DFT results

| crystal | symmetry | case | theory | remark | result | measured |
|---|---|---|---|---|---|---|
| trigonal InGa2N3 | P3m1 | - | PBE | - | lowest ω_opt(Γ) (< 0 if imaginary) 85.37 1/cm | - |
| rhombohedral SiGe | R-3m | +1.5% uniaxial strain parallel to [0001] | GFN1-xTB (tight binding) | doubtful: the gap is so narrow that the bands may be crossed or inverted | calculated band gap 0.03 eV | Si0.5Ge0.5 (alloy, amorphous): optical gap = 1.45 eV (film, hydrogenated a-Si,Ge:H, about 50 at.% Ge, glow discharge, Tauc plot) |
| monoclinic HfSnSi2O8 | P2 | - | PBE | - | minimum distance from Si to its nearest neighbors 1.793 Å; largest Si–ligand distance in the first coordination shell 1.903 Å | - |
| monoclinic Fe2GaAs | P2_1 | - | MACE-MPA-0 (machine-learned potential) | - | incompressibility 115 GPa | - |
| trigonal PtZnSi2 | P-3m1 | - | PBE | - | mean atomic volume 17.2 A^3/atom | - |
| tetragonal Hf2ZrNbO8 | P-4m2 | -1.5% uniaxial strain parallel to [110] | MACE-MPA-0 (machine-learned potential) | - | strain energy per atom 3.421 meV per atom; σ_uniaxial (tensile > 0) -6.467 GPa | - |
| diamond-cubic Ge | - | - | PBE | - | incompressibility 60 GPa | bulk modulus = 75 GPa (diamond, 300 K) |
| SnGeSiN4 | Cm | - | PET-OMat-S+D3(BJ) (machine-learned potential) | without LO-TO splitting | ω_max(Γ) 814 1/cm | - |
| monoclinic Si4CSn3 | Pm | - | MACE-MPA-0 (machine-learned potential) | - | heat of formation 0.28 eV per atom | - |
| HfPtS2Te2 | Pm | +1% biaxial strain in the (001) plane | rev-vdW-DF2 | doubtful | electronic density of states near the Fermi level (within about 0.2 eV) 0.154 states/eV per atom | - |
| LiBiO3 | R-3c | - | SevenNet-0 (machine-learned potential) | - | C44 59.03 GPa | - |
| α-ZrSi | Pnma | -1.5% biaxial strain in the (001) plane | r2SCAN | - | calculated band gap 0.00 eV | unstrained ZrSi (B27, Pnma): band gap = 0 eV (metallic, no gap) |
| Fe2CoMn | P4/mmm | - | MACE-MPA-0 (machine-learned potential) | - | mean atomic volume 11.2 A^3/atom | - |
| tetragonal KRbH2 | P4/mmm | - | PBE | - | mean atomic volume 21.8 A^3/atom | - |
| In3AlGaN5 | Cm | - | MACE-MPA-0 (machine-learned potential) | - | incompressibility 125 GPa | - |
| monoclinic Y2Sc2AlInN6 | P2/m | (001) plane strained biaxially by -4.5%, remaining dimensions unchanged | PBEsol | doubtful | average electron effective mass 0.32 mₑ | - |
| monoclinic NbCl2Br2 | Cm | - | PET-OMat-S+D3(BJ) (machine-learned potential) | - | lowest ω_opt(Γ) (< 0 if imaginary) 39.10 1/cm | - |
| L12 TiPd3 | - | - | WC | doubtful | electronic density of states near the Fermi level (within about 0.2 eV) 0.328 states/eV per atom | - |
| monoclinic B4N3P | Cm | +1.5% (001) biaxial strain | PBEsol | - | total (electronic + ionic) dielectric constant 9.0 | - |
| tetragonal Co7PtPd6 | P4/mmm | - | EAM (force field) | - | mean atomic volume 13.1 A^3/atom | - |
| monoclinic SiC | Pm | - | r2SCAN | - | electronic density of states near the Fermi level (within about 0.2 eV) 0.174 states/eV per atom | - |
| monoclinic ZrO2 | P21/c | - | PBE | - | crystallographic density D_x 5.668 g/cm³; average distance from each atom to its closest neighbor 2.095 Å; length of lattice vector a 5.192 Å; b-axis lattice constant 5.244 Å; unit-cell edge length c 5.380 Å; conventional unit cell angle β 99.66 degrees | density = 5.68 g/cm³ (α, monoclinic, 293 K), a = 5.145, b = 5.208 Å (monoclinic (baddeleyite), on the paper's own axes) |
| InAlN2 | P3m1 | - | SevenNet-0 (machine-learned potential) | - | lowest ω_opt(Γ) (< 0 if imaginary) 66.74 1/cm | - |
| tetragonal B3InP4 | P-4m2 | - | PBEsol | - | mean atomic volume 14.3 A^3/atom | - |